DFT results

compound, symmetry, case, expt., theory, result
rhombohedral Cd7S2Se2Te3, R3m, -, -, Stillinger-Weber (force field), shear modulus (Hill average) 25.93 GPa; Young's modulus (Hill average) 66.07 GPa; elastic constant C11 82.84 GPa; elastic constant C12 30.85 GPa; elastic constant C13 29.66 GPa; elastic constant C33 93.01 GPa
MoPO5, C2/c, at 4 GPa, "MoPO5 (Cc) at ambient pressure: volume = 12.23 Å³/atom (300 K, diffraction)", r2SCAN, volume 11.6 Å³/atom
monoclinic Ag3TiF7, Cm, -, -, PBEsol, calculated smallest direct gap 1.390 eV
tetragonal CuAs2O4, P42/mbc, -1.5% isotropic strain within the (110) plane, "unstrained CuAs2O4 (tetragonal trippkeite (schafarzikite type), P42/mbc): saturation moment per atom = 0.15 μB (1.85 K, SQUID magnetization)", rev-vdW-DF2, net magnetic moment 0.14 μB/atom